DFT results

1. Mo4Se7S, sheet, +2% biaxial strain in its plane: MS2 (remark: doubtful) IP 5.5 eV
2. hexagonal AgSn (space group P6_3/mmc): r2SCAN+D3(BJ) density of states N(E) averaged over approximately EF ± 0.2 eV 0.356 states/eV per atom, ⟨vF⟩ 11.59 10⁵ m/s
3. monoclinic Ge6SSe3Te2 (space group C2/m): PET-OMat-S (machine-learned potential) softest optical mode frequency at q = 0 (negative if unstable) -123.5 cm-1
4. Sn5C4Ge (space group R3m), at 10 GPa: GGA-PBEsol a-axis lattice constant 3.524 Å, cell length c 46.08 Å, ρ_calc 7.179 g/cc, mean nearest-neighbour (NN) spacing 2.178 Å, minimum first-shell coordination distance d_min of Ge 2.519 Å, longest center-to-vertex distance in the Ge coordination polyhedron 2.554 Å
5. LiPdAl2 (space group Fm-3m): GGA-PBEsol atomic volume 14 A^3/atom; vs expt.: volume 13.81 Å³/atom (diffraction)
6. CsKSnCl6 (space group F-43m): MS2 atomic volume 30 A^3/atom
7. cubic ScNiP (space group F-43m): LDA calculated band gap 0.6 eV
8. orthorhombic IrCo2NiAl4 (space group Pmm2): r²SCAN density of states N(E) averaged over approximately EF ± 0.2 eV 0.264 states/eV per atom, spin polarization around the Fermi energy 40.46 %, highest spin magnetic moment among all atomic sites 0.878 μB